Simulation summary

When tetragonal SrPtZnAl2 in I4mm is calculated with hybrid DFT (HSE06), the bulk modulus B is 69 GPa. When hexagonal ZnS (zinc sulphide) in P6_3mc ((0001) biaxial strain, ε = +3%) is calculated with DFT (r2SCAN), the lattice constant a is 3.925 Å, the unit-cell parameter c is 48.92 Å, the density ρ is 3.967 g/cm3, the mean nearest-neighbor separation is 2.341 Å, the shortest Zn nearest-neighbour distance is 2.340 Å and the first-shell Zn bond distance (max.) is 2.379 Å. Experimentally, unstrained ZnS (16-layer polytype, P63mc) has a = 3.82, c = 50.08 Å (diffraction). Experimentally, unstrained ZnS (α (hexagonal), P63mc) has a density of 4.09 g/cm³ (theoretical density).